Simulation summary

When Cr1 Ir4 Mn1 [Pmmn] is calculated with PBEsol (remark: the magnetic order is undecided), the magnetic moment is 0.14 μB/atom.
When Al1 Li1 O4 Ti1 [Imma] is calculated with r2SCAN, the magnetic moment is 0.00 μB/atom.
When F8 Nb1 Rh1 [P-1] is calculated with r²SCAN+rVV10, the density is 4.24 g/cm³, the energy above competing phases is 24 meV/atom and the cohesive energy is 4.69 eV/atom.
We ran r²SCAN+rVV10 on O7 W1 Zr2 [P1] and found that its volume is 12.2 Å³/atom.
We ran r2SCAN on In1 Se4 Ti2 [Fd-3m] and found that its density is 5.19 g/cm³, its energy above competing phases is 73 meV/atom, its cohesive energy is 4.22 eV/atom and its states at Fermi level is 0.31 per eV per atom.
We ran r2SCAN on B1 Co2 Ni4 [P4/mbm] and found that its volume is 9.9 Å³/atom.
When ordered In<sub>0.5</sub>Al<sub>0.5</sub>Bi [Pna2<sub>1</sub>] is calculated with r²SCAN+rVV10, the formation energy is 0.00 eV/atom.
We ran r²SCAN+U on Cu1 F1 Fe1 O5 Te1 [Pna2<sub>1</sub>] and found that its volume is 10.9 Å³/atom.
When Hf2 Ni1 O6 [P4<sub>2</sub>/mnm] is calculated with r²SCAN+U, the formation energy is -2.67 eV/atom.
We ran r2SCAN on Al4 Co2 Mn1 [R-3m] and found that its largest atomic moment is 3.17 μB, its magnetisation is 0.00 T, its size of the spin polarisation at Fermi level is 0.00 % and its lead of parallel spins over the best other order is -15 meV per magnetic atom.
When Mg1 O6 S1 Sr2 [Pmma] is calculated with r2SCAN, the volume is 13.0 Å³/atom.
When In2 Se5 Zn2 [C2] is calculated with r²SCAN+rVV10, the density is 5.38 g/cm³, the energy above competing phases is 16 meV/atom and the cohesive energy is 3.20 eV/atom.
We ran r²SCANh on Gd2 Nb2 O7 [Fd-3m] (remark: the magnetic order is undecided) and found that its largest atomic moment is 6.86 μB, its magnetisation is 0.00 T and its lead of parallel spins over the best other order is -20 meV per magnetic atom.
When hexagonal MnSb is calculated with r2SCAN, the shear modulus is 35 GPa and the Young's modulus is 86 GPa.
We ran r2SCAN on Ge1 O6 Si2 [C2] and found that its volume is 12.9 Å³/atom.
When H1 Ir1 O2 [Pmn2<sub>1</sub>] is calculated with HSE06, the theoretical band gap is 3.14 eV.
We ran r2SCAN on Gd1 In1 O2 [Pmmn] and found that its volume is 18.9 Å³/atom.
We ran HSE06 on Al1 Sb1 Se1 Zn1 [R3m] and found that its theoretical least direct gap is 0.99 eV.
We ran r2SCAN on Fe3 N1 [C222<sub>1</sub>] and found that its magnetic moment is 0.00 μB/atom. Experimentally, Fe3 N1 (P6322) has a saturation moment per atom of 1.51 μB (average per Fe atom).
When Rh1 S3 V1 [R3c] is calculated with r²SCAN+rVV10, the density is 4.98 g/cm³, the energy above competing phases is 54 meV/atom, the cohesive energy is 4.89 eV/atom and the states at Fermi level is 0.09 per eV per atom.
When SiI3 [R-3] is calculated with r2SCAN, the formation energy is -0.42 eV/atom.
We ran r2SCAN on Mn1 Ni1 Sc6 [Imm2] and found that its magnetic moment is 0.31 μB/atom.
When Fe7Al8 [Cmmm] is calculated with r2SCAN, the volume is 13.1 Å³/atom.
We ran r2SCAN on a (103)-oriented As2 Ba1 Fe2 surface [I4/mmm] and found that its surface energy is 0.70 J/m2.
When a (30-31)-oriented Os3 Si2 Ta1 Zr3 surface [P-62m] is calculated with r2SCAN (remark: perhaps lowered by a distortion), the surface energy is 2.58 J/m2.
When Ga1 Ni2 Ta3 [Cmcm] is calculated with r2SCAN, the formation energy is -0.28 eV/atom.
We ran PET-MAD, harmonic, on a structure that the potential relaxed and DFT didn't on Ti2Ge2O5 [P-4m2] and found that its lowest optical phonon at Γ (negative if imaginary) by a learned potential is 14 cm⁻¹, its highest phonon at Γ without the LO shift by a learned potential is 734 cm⁻¹, its lowest phonon among the waves that double the cell (negative if imaginary) by a learned potential is 7 cm⁻¹, its most imaginary phonon (negative, or 0 if there is none) by a learned potential is 0 cm⁻¹, its top of the phonon spectrum by a learned potential is 775 cm⁻¹ and its mean phonon frequency by a learned potential is 347 cm⁻¹.
When As1 Mn1 [P6<sub>3</sub>/mmc] is calculated with r2SCAN, the volume is 21.4 Å³/atom. In experiments on As1 Mn1 (Pnma), the volume is 16.73 Å³/atom (diffraction).
We ran r²SCAN+U on Fe2 Mo1 O6 [Pbcn] and found that its density is 4.45 g/cm³ and its energy above competing phases is 73 meV/atom.
When Ga1 La1 Mg1 Te4 [I-4] is calculated with diffusion Monte Carlo on cohesion (with LDA's fixed nodes), the cohesive energy by diffusion Monte Carlo is 3.78 eV per atom.
We ran r²SCAN+rVV10 on Hf1 N2 O7 [R-3] and found that its formation energy is -1.29 eV/atom.
When Al3 Nb15 Sn2 [P-4m2] is calculated with r2SCAN, the volume is 17.9 Å³/atom.